Simulation summary

NbN, (11-20)-oriented slab, ~8 Å thick, outermost Nb replaced by Zr | DFT (PBEsol) | D(E) averaged from about 0.2 eV below to about 0.2 eV above E$_F$: 0.664 states/eV per atom
TiVO4 (Cmmm), (010) surface, 6.5 Å film | BLYP | ionization potential: 4.82 eV
Si$_2$CSn (#8) | DFT (PBE) (remark: doubtful: it includes the strain energy of another functional's geometry) | heat of formation: 0.46 eV/atom
CdBi$_2$S$_4$ (#122) | DFT (PBE) | cell length a: 9.575 angstrom | lattice constant c: 8.266 angstrom | D$_{calc}$: 5.772 g/cm^3 | average nearest-neighbor distance: 2.633 angstrom | average bond length from Cd to its 4 closest atoms: 2.599 angstrom
CdSiCS (11-20) surface (#156), t$_{film}$ = 10.0 Å | HSE06 hybrid DFT | electron affinity (EA): 3.56 eV
Sb$_2$S$_3$ (#166), 2D form, 1 ML | HSE06@PBE | ionization potential: 6.04 eV
CuCo$_2$ (#12) | MACE-MPA-0 (machine-learned potential) | lowest optical phonon frequency at Γ (imaginary shown as negative): 121.4 cm^-1
SnBa (100) surface (#63), t$_{film}$ = 10.7 Å | WC | calculated E$_g$: 0.00 eV
PbCa$_3$F$_8$ (#123), neutral point defect F$_\text{i}$, cell size N$_{atoms}$ = 24 | AM05 (remark: doubtful) | total magnetization of the cell: 0.000 μB | max. atomic spin moment m$_s$: 0.000 μB
HfZrSi2O8 (I-4m2) | DFT (PBEsol) | ZrSiO$_4$–HfSiO$_4$ mixing energy (I41/amd endmembers as reference): 0.502 meV atom⁻¹
AuLi$_2$P (#164), +1.2% biaxial strain in the (0001) plane, indexed on the ordered cell | RPBE+D3 | D(E) averaged from about 0.4 eV below to about 0.4 eV above E$_F$: 0.080 states/eV per atom
kyanite (Al2SiO5) (P-1), Ga substituting for Al (site 2 of 4), 1 in 8 | r2SCAN meta-GGA | cell length a: 5.598 angstrom | unit-cell edge length b: 7.150 angstrom | lattice constant c: 7.877 angstrom | mean dopant-site bond length (CN = 6): 1.976 angstrom | ΔV/V (per-atom volumes): 1.230 %
MoN (10-10) surface (#194), t$_{film}$ = 12.4 Å | DFT (PBEsol) | calculated E$_g$: 0.00 eV [lab value: bulk MoN (hexagonal, ordered, P63mc): band gap 0 eV (a metal, no gap)]
Sn (#139) | GFN1-xTB (tight binding) | incompressibility: 53 GPa [lab value: Sn (I41/amd): bulk modulus 54.5 GPa]
wolframite-type WNiO$_4$ (001) surface, t$_{film}$ = 7.4 Å | SevenNet-l3i5 (machine-learned potential) | surface energy: 1.25 J/m²
AlInSc$_2$O$_6$ (#146), neutral point defect v$_\text{O}$ (site 1 of 2), 40-site supercell, all Δμ = 0 relative to the elemental phases | r2SCAN meta-GGA | E$_{form}$: 6.06 eV
scheelite-type CaSeO$_4$ | DFT (PBEsol) | cell length a: 5.051 angstrom | lattice constant c: 11.60 angstrom | D$_{calc}$: 4.108 g/cm^3 | average nearest-neighbor distance: 1.793 angstrom | shortest interatomic distance: 1.666 angstrom [lab value: a = 5.048, c = 11.664 Å (synchrotron X-ray powder diffraction), density 3.93 g/cm³ (tetragonal)]
ordered W$_{0.5}$Mo$_{0.5}$Si$_2$ (110) surface (#67), t$_{film}$ = 7.8 Å | WC | work function φ: 4.85 eV
InAgCs$_2$Cl$_6$ double perovskite (#225), point defect Zn$_\text{In}$, substituted fraction x = 1/4 | DFT (PBEsol) (remark: doubtful) | total magnetization of the cell: 0.452 μB | max. atomic spin moment m$_s$: 0.079 μB
CrCl$_3$, point defect Mg$_\text{Cr}$ in a sheet, substituted fraction x = 1/8 | revPBE | work function φ: 6.83 eV
MgGeTi2O6 (R3) | DFT (PBEsol) (remark: doubtful: the cell and its end members may not have kept one structure) | MgTiO$_3$–GeTiO$_3$ mixing energy (R-3 endmembers as reference): 68.31 meV atom⁻¹
RbYS2 (R-3m), (11-20) surface, 4.1 Å film | DFT (PBEsol) | surface energy: 0.54 J/m²
HfSSe (#8), 2D form, 1 ML | PBE0@PBE | ionization potential: 6.54 eV
Zn$_4$Cd$_3$MgO$_8$ (#8), neutral point defect Cd$_\text{i}$, 32-site supercell, all Δμ = 0 relative to the elemental phases | DFT (PBEsol) | E$_{form}$: 3.15 eV
In$_5$P$_3$AsSb (#160) | PET-MAD-S 1.6 (machine-learned potential) (remark: without LO-TO splitting) | highest-frequency Γ mode without LO–TO splitting: 326 cm^-1
Fe (001) surface (#225), t$_{film}$ = 3.6 Å | DFT (PBEsol) | average nearest-neighbor distance: 2.406 angstrom | film thickness (nucleus to nucleus): 1.871 angstrom | shortest interatomic distance: 2.406 angstrom
Zn$_3$Mg$_2$S$_4$Se (#8), neutral point defect Se$_\text{S}$ (site 2 of 4), 30-site supercell, all Δμ = 0 relative to the elemental phases | r2SCAN+D4 (remark: doubtful: it includes the strain energy of another functional's geometry) | E$_{form}$: 0.34 eV
Hf$_2$GeSiO$_8$ (#82) | revPBE | calculated largest energy gap near the Fermi level: 4.343 eV | calculated energy gap between occupied and unoccupied states: 4.343 eV
GaAs (110) surface, t$_{film}$ = 4.0 Å | DFT (PBEsol) | calculated E$_g$: 1.53 eV [lab value: bulk GaAs (F-43m): band gap 1.4 eV (300 K)]
SiGeN$_2$O (#9) | PBE+D3(BJ) | Ge$_2$N$_2$O–Si$_2$N$_2$O mixing energy (Imm2 endmembers as reference): 5.868 meV atom⁻¹
KCsH$_2$F$_4$ (100) surface (#97), t$_{film}$ = 8.9 Å | PBE+D3(BJ) (remark: doubtful: it includes the strain energy of another functional's geometry) | surface energy: 0.20 J/m²
ordered LiCl$_{0.5}$Br$_{0.5}$ (11-20) surface (#156), t$_{film}$ = 8.0 Å | HSE06 hybrid DFT | calculated minimum direct band gap: 6.532 eV